{"formula": "H4FeO2Cl2", "sg": "C2/m", "case": "+1.5% (010) biaxial strain", "xc": "GGA-PBEsol", "longest distance from Cl to its first shell of neighbours [Å]": 2.137, "strain normal to the (010) plane [%]": -1.368}
{"formula": "Ti8CN3", "sg": "P2/m", "case": "at 12 GPa", "xc": "LAK", "density of states within about 0.4 eV of the Fermi level [states/eV per atom]": 0.439}
{"formula": "vacancy-ordered double perovskite cesium hexachlorostannate(IV)", "xc": "GGA-PBE", "static dielectric constant": 6.9}
{"formula": "Ge3SiO8", "sg": "Cmmm", "case": "+1.5% biaxial strain in the (100) plane", "xc": "GGA-PBE", "lowest optical phonon at the zone centre (negative if imaginary) [cm⁻¹]": 172.0, "mean electronic relative permittivity": 4.394, "long-wavelength refractive index (mean over directions)": 2.096}
{"formula": "YSc3In2N6", "sg": "Pmm2", "xc": "PET-MAD-S 1.6+D3(BJ) (machine-learned potential)", "bulk modulus [GPa]": 190}
{"formula": "VTaNbC3", "sg": "P-3m1", "case": "ordered P-3m1 structure with 0% unlike-atom pairs", "xc": "vdW-DF-cx", "density of states within about 0.4 eV of the Fermi level [states/eV per atom]": 0.441}
{"formula": "NaLiNb2O6", "sg": "R3", "xc": "HSE06@PBE", "theoretical band gap [eV]": 5.13}
{"formula": "Li2AuSn", "sg": "F-43m", "case": "at p = 1.5 GPa", "xc": "GGA-PBEsol", "theoretical band gap [eV]": 0.00}
{"formula": "ScBi2FeO6", "sg": "C2/m", "case": "on the lattice of RuBi2FeO6", "xc": "r²SCAN", "magnetic moment [μB/atom]": 0.25}
{"formula": "H2ZnSO5", "sg": "P-1", "case": "-3.6% (100) biaxial strain", "xc": "r²SCAN", "hole mass (harmonic mean over directions) [m_e]": 1.985, "energy relative to the unstrained cell [meV/atom]": 13.07, "mean in-plane stress, positive in tension [GPa]": -5.580}
{"formula": "HfSnS4", "sg": "P-3m1", "case": "-1.2% (0001) biaxial strain", "xc": "PBE0", "theoretical band gap [eV]": 2.49}
{"formula": "Ga2S3 (gallium sesquisulfide)", "sg": "R-3c", "xc": "GGA-PBEsol", "density [g/cm³]": 4.309, "mean distance to the nearest neighbour [Å]": 2.402, "lattice constant a [Å]": 6.152, "lattice constant c [Å]": 16.63, "mean distance from the Ga site to its 6 nearest neighbours [Å]": 2.463, "experimental value": "Ga2S3 (β): density 3.63 g/cm³ (300 K)"}
{"formula": "WMoO6", "sg": "Cmm2", "case": "at p = 9 GPa", "xc": "PET-OMAD-S (machine-learned potential)", "volume [Å³/atom]": 13.2}
{"formula": "Pd2Ni2GeSi3", "sg": "Pm", "case": "+2% (001) biaxial strain", "xc": "optB86b-vdW", "theoretical band gap [eV]": 0.00}
{"formula": "La2NiGaSb4", "sg": "P-4m2", "xc": "PET-OMat-S (machine-learned potential)", "volume [Å³/atom]": 25.5}
{"formula": "HfVO4", "sg": "Pc", "xc": "GGA-PBE", "remark": "doubtful", "density of states within about 0.4 eV of the Fermi level [states/eV per atom]": 0.419, "spin polarisation near the Fermi level [%]": 97.58}
{"formula": "LiCdPO4", "sg": "Pnma", "xc": "HSE06@PBE", "theoretical smallest direct gap [eV]": 5.131}
{"formula": "Au4AgPdSn2", "sg": "R3m", "xc": "DFT-LDA", "remark": "doubtful: it includes the strain energy of another functional's geometry", "formation energy [eV/atom]": -0.12}
{"formula": "SnGeSe2", "sg": "Pmc21", "case": "uniaxially strained by +2% along [100], zero transverse strain", "xc": "DFT-LDA", "hole mass (harmonic mean over directions) [m_e]": 0.361}
{"formula": "Pb2TiSnO6", "sg": "I4mm", "case": "-0.8% (001) biaxial strain", "xc": "r²SCAN", "lattice constant a [Å]": 5.631, "lattice constant c [Å]": 8.173, "density [g/cm³]": 8.676, "mean distance to the nearest neighbour [Å]": 2.077, "shortest distance from O to its first shell of neighbours [Å]": 1.883, "longest distance from O to its first shell of neighbours [Å]": 2.098}
{"formula": "Ge2NBr", "sg": "Pmn21", "case": "keeping the Ge2NCl lattice", "xc": "GGA-PBE", "electron effective mass [m_e]": 0.33}
{"formula": "RbYHf2O6", "sg": "P4/mmm", "xc": "MACE-MPA-0 (machine-learned potential)", "bulk modulus [GPa]": 166}
{"formula": "cubic lanthanum titanium trioxide", "xc": "GGA-PBEsol", "lattice constant a [Å]": 3.912, "density [g/cm³]": 6.512, "mean distance to the nearest neighbour [Å]": 2.118, "experimental value": "a = 3.92 Å (diffraction)"}
{"formula": "In5P4As", "sg": "Cm", "xc": "HSE06@PBE", "theoretical smallest direct gap [eV]": 0.996}
{"formula": "InS (indium monosulfide)", "sg": "Fm-3m", "xc": "GGA-PBE", "bulk modulus [GPa]": 57}
{"formula": "AgTaO3 (silver tantalate)", "sg": "R-3c", "case": "uniaxial strain ε = +4.5% along [1-100]", "xc": "GGA-PBEsol", "energy relative to the unstrained cell [meV/atom]": 1.971, "uniaxial stress, positive in tension [GPa]": 3.197}
{"formula": "rutile-type ferrous fluoride", "case": "uniaxially strained by +2% along [100], zero transverse strain", "xc": "r²SCAN0", "magnetic moment [μB/atom]": 0.00, "experimental value": "FeF2 (amorphous): saturation moment per atom 1.3 μB (film, approximate; saturated at high field, below 21 K, magnetization)"}
{"formula": "TiPtSe2Te2", "sg": "P3m1", "xc": "PBE+D3(BJ)", "lattice constant a [Å]": 3.781, "lattice constant c [Å]": 22.22, "density [g/cm³]": 7.923, "mean distance to the nearest neighbour [Å]": 2.613, "shortest distance from Ti to its first shell of neighbours [Å]": 2.567, "longest distance from Ti to its first shell of neighbours [Å]": 2.801}
{"formula": "ReSSe", "case": "sheet, on the lattice of WSSe", "xc": "r²SCAN", "work function [eV]": 4.73}
{"formula": "WMoN2", "sg": "P63/mmc", "case": "+1.5% uniaxial strain along [0001], other dimensions held", "xc": "r²SCAN", "density of states within about 0.2 eV of the Fermi level [states/eV per atom]": 0.350}
{"formula": "GaP (gallium(III) phosphide)", "xc": "GW (G0W0@PBE)", "theoretical band gap [eV]": 2.20, "experimental value": "band gap 2.25 eV (p-type)"}
{"formula": "AgAuSn8", "sg": "C222", "xc": "DFT-LDA", "density [g/cm³]": 8.596, "mean distance to the nearest neighbour [Å]": 2.837, "lattice constant a [Å]": 6.429, "lattice constant b [Å]": 11.64, "lattice constant c [Å]": 6.475, "mean distance from the Ag site to its 8 nearest neighbours [Å]": 2.851}